Calculated properties

## Sc₅YSe₃S₃ (Cm)
HSE results
calculated band gap: 0.00 eV

## NbRhSn (F-43m)
N12-SX results
calculated band gap: 1.50 eV

## PtSrGeSi₂ (Fmm2)
HSE results
calculated band gap: 0.00 eV

## boron monoselenide (P3̄m1)
r2SCAN+D3(BJ) results
calculated band gap: 2.07 eV

## Cu₂TaMg (Fm3̄m)
HSE results
calculated band gap: 0.00 eV

## Mo₂VS₄ (C2/m)
HSE results
remark: not the ground state
calculated band gap: 0.00 eV

## B₂NP (R3m), +4.5% biaxial strain in the (10-10) plane, other dimensions held
PBE0 results
calculated band gap: 1.56 eV

## lithium peroxide (P6̄2m), at 6 GPa
M11 results
calculated band gap: 10.00 eV
measured: LiO (P63/mmc) at ambient pressure: optical gap = 3.0 eV (powder, 295 K, UV/Vis diffuse reflectance)

## rock-salt lead(II) sulfide
mBEEF results
calculated band gap: 0.81 eV
measured: band gap = 0.42 eV (NaCl type, 300 K, direct)

## AuV (Cmmm)
HSE results
calculated band gap: 0.00 eV

## Zn₃MgS₂Se₂ (P3m1), on the lattice of CdZn3S2Se2
r²SCAN results
calculated band gap: 2.08 eV

## MgGeZn₂O₄ (Pmm2)
GGA-PBEsol results
calculated band gap: 1.59 eV

## SnHfS₂Se₂ (Cm)
DFT-LDA results
calculated band gap: 0.00 eV

## Hf₂NbSiC₄ (P3m1), on the lattice of NbTi2SiC4
HSE results
calculated band gap: 0.00 eV

## TiMgLi₂Se₄ (I4̄)
HSE results
calculated band gap: 2.91 eV

## iridium
HSE results
calculated band gap: 0.00 eV
measured: band gap = 0 eV (a metal, no gap)

## Sn₂ZrSr₂BaO₉ (P3m1)
GGA-PBEsol results
calculated band gap: 3.05 eV

## Cu3N (Pm-3m), +2.25% biaxial strain in the (001) plane, other dimensions held
HISS results
calculated band gap: 1.42 eV
measured: unstrained Cu3N (anti-ReO3, Pm-3m): optical gap = 1.92 eV (UV-vis absorption)

## Hg₅MgS₅Se (Cm)
GGA-PBEsol results
calculated band gap: 0.00 eV

## 3R-cuprous aluminate, -1% biaxial strain in the (11-20) plane
HSE results
calculated band gap: 3.62 eV

## W3MoC4 (Pmm2)
BEEF-vdW results
calculated band gap: 0.00 eV

## Zn₄Mg (I4/m), on the lattice of MgAl4
HSE results
calculated band gap: 0.00 eV

## Cd₄SSe₃ (P4̄3m)
HSE results
calculated band gap: 1.62 eV

## tetragonal silicon disulfide (I4̄2d), +0.8% biaxial strain in the (001) plane
GW (G₀W₀@r2SCAN) results
calculated band gap: 4.78 eV

## Nb₂HfC₂ (Immm)
r²SCAN results
calculated band gap: 0.00 eV

## SnZrTiS₆ (Cm), +1.6% biaxial strain in the (001) plane, other dimensions held
optB88-vdW results
calculated band gap: 0.56 eV

## Nb₂V₂CN₃ (Amm2)
HSE results
calculated band gap: 0.00 eV

## lithium niobate-type magnesium metatitanate
evGW0@r2SCAN results
calculated band gap: 6.06 eV
measured: MgTiO3 (geikielite, R-3): band gap = 3.7 eV

## Al₆PAs₅ (P4̄m2), at 4 GPa
M06-2X results
calculated band gap: 3.98 eV

## Cu2ZnSnSe4 (I-42m), +2% biaxial strain in the (110) plane
DFT-LDA results
calculated band gap: 0.00 eV
measured: unstrained Cu2ZnSnSe4 (kesterite): band gap = 1.0 eV (direct)

## Ag4TiS4 (I-42m), on the lattice of Ag4TiSe4
PBE0+SOC results
calculated band gap: 2.84 eV

## phosphonium bromide (P4/nmm), +1.5% shear strain between [100] and [001]
mBEEF results
calculated band gap: 4.83 eV